formula, space group, system, functional, remark, result, experiment
Sc2Ge2O7, Fd-3m, carriers: electrons, HSE06, -, "HSE06 electron effective mass along the lightest direction 1.96 m_e; m_e* (HSE06, heaviest direction) 1.96 m_e; assured m*_DOS,e (HSE06) 5.89 m_e; HSE06 Fermi surface complexity factor for electrons 5.2; assured electron complexity factor (HSE06) 5.2; smallest HSE06-calculated vertical energy difference between the electron band and the next band near the CB edge 0.00 eV", -
La3GeTe2, I4/mmm, (001) slab, r²SCAN, -, γ_surf 0.30 J/m2, -
Gd15CuSi8O40, P1, -, r²SCAN, -, mean atomic volume 12.8 Å^3/atom, -
Li2Co12Ni7, P3m1, -, r²SCAN, -, mean atomic volume 10.9 Å^3/atom, -
Na3Be2ZnP3 (sodium beryllium zinc phosphide), P-62m, -, r²SCAN, -, volumetric mass density 2.47 g/cm3; decomposition energy (negative if stable) 29 meV atom⁻¹; cohesive energy per atom 3.05 eV per atom, -
Rb2NiTeO6, P-3m1, -, B3LYP, -, mean atomic volume 17.6 Å^3/atom, -
Sc33GeN31, P4mm, -, r²SCAN, -, calculated E_g 0.00 eV, -
SiC2H3F3, Pma2, -, r2SCAN+rVV10, -, calculated E_g 6.55 eV, -
Lu3Hf2N4, P-3m1, -, r²SCAN, -, compression modulus 190 GPa, -
Ba2LuGaSnO3, P4/nmm, (101) slab, r²SCAN, -, γ_surf 0.69 J/m2, -
BiGaS3 (bismuth gallium sulfide), Pcca, -, r2SCAN+rVV10, -, net magnetization 0.00 Bohr magnetons per atom, -
Ba23PbMo8O48 (barium lead molybdenum oxide), P-1, -, r2SCANh, -, calculated E_g 2.62 eV, -
RhCu3H, P3m1, (0001) surface, r²SCAN, "on the RhCu3 side of (0001), C next to Rh, H to Cu and Rh", DFT-r2SCAN energy of side-by-side CH4 dissociation products 0.17 eV, -
Mg3WN4 (magnesium tungsten nitride), P2/c, -, HSE06, -, calculated E_g 2.51 eV, -
ScPt3 intermetallic, R-3m, -, r²SCAN, -, E_form -1.08 eV per atom, ScPt3 (Pm-3m): formation enthalpy = -380 kJ/mol
TiPt5Si (titanium platinum silicide), I4/mmm, (001) slab, r²SCAN, -, γ_surf 1.69 J/m2, -